DFT results

With SevenNet-0 (machine-learned potential), we obtain for Cu2UF6 in #150 a bulk modulus of 66 GPa.
Calculations on Ba3GeS4 in #123 with DFT (PBEsol) yield a mean electron effective mass of 0.26 electron masses.
Calculations on Au3Ni5 in #119 with MACE-MPA-0 (machine-learned potential) yield a volume of 13.6 Å³ per atom.
Calculations on Na2OsRuF12 in #5 with DFT (PBEsol) (remark: doubtful: the run may have ended in a false, metastable or unconverged electronic or spin state) yield a net magnetic moment of 0.00 μB per atom.
Calculations on Pt4S6SeTe in #156 with r2SCAN+rVV10 yield a density of states within about 0.4 eV of the Fermi level of 0.171 states/eV per atom.
Calculations on AuGe4P2 in #12 with SevenNet-0 (machine-learned potential) yield a volume of 20.0 Å³ per atom.
Calculations on Cr5Mo2 in #139 with PET-OMat-S (machine-learned potential) yield an elastic constant C44 of 81.73 GPa, a Poisson's ratio (Hill average) of 0.293, a longitudinal speed of sound in a polycrystal of 6.337 km/s, a transverse speed of sound in a polycrystal of 3.427 km/s and an elastic Debye temperature of 485.5 K.
With rMS-RPBEl, we obtain for RuZr2N in #71 (remark: doubtful: it includes the strain energy of another functional's geometry) a formation energy of -0.55 eV per atom.
With hybrid DFT (HSE06), we obtain for Nb3C4 in Immm a formation energy of 0.26 eV per atom.
Calculations on CaPt2Au4 in #139 (+2.4% uniaxial strain along [110]) with DFT (r2SCAN) yield a lattice constant a of 6.960 Å, a lattice constant c of 5.415 Å, a density of 15.43 g/cm³, a mean distance to the nearest neighbour of 2.793 Å, a shortest distance from Pt to its first shell of neighbours of 2.708 Å and a longest distance from Pt to its first shell of neighbours of 2.881 Å.
With DFT-LDA, we obtain for carbon dioxide in #166 (at 1.5 GPa) a volume of 11.1 Å³ per atom. Experimentally, CO2 (Pa-3) at ambient pressure has a volume of 14.82 Å³/atom (150 K, diffraction).
Calculations on wurtzite cadmium sulfide (+1% uniaxial strain along [1-100], other dimensions held) with DFT (PBEsol) yield a mean electron effective mass of 0.12 electron masses. In experiments on unstrained CdS (P63mc), the electron mass is 0.2 m_e (at Γ).